r²SCAN predicts that Na5NpO6 (C2/m) has a net magnetic moment μ of 0.0 μB/atom.
r2SCAN+U predicts that FeCrI2F2 (Pmna) has a theoretical energy gap of 1.1 eV.
r2SCAN+rVV10 gives NiCuS6 (P21212) a heat of formation of -0.2 eV/atom.
r²SCAN gives Pt4Ti3Sb4 (Amm2) a cell volume per atom of 21 Å^3/atom.
HSE predicts that HfLuO3F (P21) has a cell volume per atom of 12 Å^3/atom.
r²SCAN predicts that NiLi2F6 (P42/mnm) has a cell volume per atom of 10 Å^3/atom.
r2SCAN+U predicts that Li4GeV2SiO10 (P-4m2) has a ρ_calc of 3.50 g/cm3 and an energy relative to competing phases of 2 meV atom⁻¹.
r2SCAN+U predicts that Mo2FeRbO8 (P-3m1) (remark: the magnetic order is undecided) has a largest site-resolved magnetic moment of 4.05 μB, a magnetic polarization J of 0.00 T and an energy by which FM order is favored over the best competing order of 0.0 meV per magnetic atom. Measurements on Mo2FeRbO8 (P-3) find an ordered moment of 3.9 μB (for Fe).